Computed values

HSE06 gives CaBi2O6 [P-31m] (-0.5% biaxial strain in the (10-10) plane) a computed band gap of 2.8 eV.

As measured, unstrained CuGaS2 (chalcopyrite, I-42d) has a band gap of 2.43 eV. GW (G0W0@r²SCAN) gives chalcopyrite CuGaS2 [I-42d] (+1.5% uniaxial strain along [100]) a computed smallest direct gap of 1.638 eV.

HSE06 predicts that CuInSnTe4 [No. 82] has a formation energy of -0.3 eV/atom.

r²SCAN gives TaNbPdTe6 [No. 8] (remark: doubtful: it includes the strain energy of another functional's geometry) a formation energy of -0.4 eV/atom.